Simulation summary

Calculations on AlCuSi2N4 [Pc] with hybrid DFT (HSE06) yield a calculated band gap of 3.90 eV.

With DFT (r2SCAN), we obtain for Cu3Mn [P6_3/mmc] a bulk modulus of 136 GPa.

Calculations on In3Ti5 [P6_3/mcm] with DFT (r2SCAN) yield a bulk modulus of 99 GPa.

With DFT (r2SCAN), we obtain for Zr3B4N [R-3m] a density of 6.39 g/cm³, an energy above competing phases of 34 meV/atom, a cohesive energy of 7.08 eV/atom and a states at Fermi level of 0.20 per eV per atom.

Calculations on TaTiYO6 [P-3] with r²SCANh yield an electronic permittivity of 4.37, a lowest optical vibration at Γ of 31 cm⁻¹ and a highest vibration at Γ, with the longitudinal shift of 776 cm⁻¹.

With r²SCAN+rVV10, we obtain for Be4ZnTe5 [I-4] a shear modulus of 38 GPa and a Young's modulus of 95 GPa.

Calculations on Ge4Mo3N9 [P-6m2] with r²SCAN, from the optical spectrum yield a plasma energy of the free electrons of 2.10 eV.

With hybrid DFT (HSE06), we obtain for Al3MnSb3Se [R3m] a birefringence at 248 nm on HSE06's bands of 0.146 and a refractive index at 248 nm on HSE06's bands of 2.56.

Calculations on LaCuO3 [Cmcm] (no spin) with r²SCAN+U yield a density of 5.57 g/cm³.

Calculations on BiPtPdSc2Sb [I2_12_12_1] (temperature: 300, grain: 50) with Boltzmann equation in r²SCAN yield a mean lattice thermal conductivity at 300 K by the Boltzmann equation in r2SCAN of 7.26 W/(m K), a lattice thermal conductivity in its worst direction at 300 K by the Boltzmann equation in r2SCAN of 6.84 W/(m K), a ratio of the best direction's lattice thermal conductivity to the worst's at 300 K by the Boltzmann equation in r2SCAN of 1.11, a mean width of the phonons, as a share of their frequency, at 300 K by the Boltzmann equation in r2SCAN of 0.57 %, a share of the lattice thermal conductivity that is tunnelling between modes at 300 K by the Boltzmann equation in r2SCAN of 0.96 % and a mean lattice thermal conductivity in r2SCAN at 300 K in grains of 50 nm of 2.7 W/(m K).

Calculations on GeSiSb [R-3m] with r²SCAN+D4 yield a shear modulus of 26.9 GPa and a Young's modulus of 64 GPa.

Calculations on CrTaB2 [Amm2] with DFT-PBEsol yield a bulk modulus of 302 GPa.

With DFT (r2SCAN), we obtain for WAl2O6 [P4_2/mnm] a formation energy of -2.85 eV/atom.

With DFT (r2SCAN), we obtain for Ti9Mg7N16 [R-3m] a density of 4.42 g/cm³, an energy above competing phases of -2 meV/atom, a cohesive energy of 5.71 eV/atom and a states at Fermi level of 0.15 per eV per atom.

With r²SCAN+rVV10, we obtain for Mg2TaN2 [R-3m] a volume of 12.5 Å³/atom.

With r²SCAN+U, we obtain for orthorhombic perovskite MnNaF3 a volume of 12.6 Å³/atom. Experimentally, it has a volume of 12.76 Å³/atom (diffraction).

Calculations on Cu2La2O5 [Pbam] with derived from displacements and Berry phases for the dielectric response (r²SCAN+U) yield a lowest polar vibration of 94 cm⁻¹.

Calculations on the (100) surface of Y3Ga3Cr2O12 [Ia-3d] with DFT (r2SCAN) (remark: may be polar) yield a surface energy of 1.91 J/m2.

Calculations on AgGe2P3 [Cmc2_1] with Meep, on r²SCAN with the gap of HSE06 yield a wire-grid extinction ratio at 365 nm of 39.5 dB and a wire-grid transmittance at 365 nm of 61 %.

With r²SCAN+rVV10, we obtain for ordered CdSb0.75As0.25 [P2_1] a density of 6.73 g/cm³, an energy above competing phases of 7 meV/atom and a cohesive energy of 2.19 eV/atom.

With r²SCAN+U, we obtain for a TaKSb2O6(210) slab [Pa-3] a surface energy of 0.75 J/m2.

Calculations on a NbTaScCaO3N3(10-14) slab [R3] with DFT (r2SCAN) yield a surface energy of 1.50 J/m2.

Calculations on Bi6Ba5O18 [P321] with r²SCAN, from the optical spectrum yield a plasma energy of the free electrons of 3.60 eV.

Calculations on AlGaS3 [Cm] (temperature: 300) with Boltzmann equation in r²SCAN+rVV10 yield a mean lattice thermal conductivity in r2SCAN with dispersion forces at 300 K of 14.3 W/(m K), a lattice thermal conductivity in its worst direction at 300 K by the Boltzmann equation in r2SCAN of 9.08 W/(m K), a ratio of the best direction's lattice thermal conductivity to the worst's at 300 K by the Boltzmann equation in r2SCAN of 2.43, a mean width of the phonons, as a share of their frequency, at 300 K by the Boltzmann equation in r2SCAN of 0.86 % and a share of the lattice thermal conductivity that is tunnelling between modes at 300 K by the Boltzmann equation in r2SCAN of 0.38 %.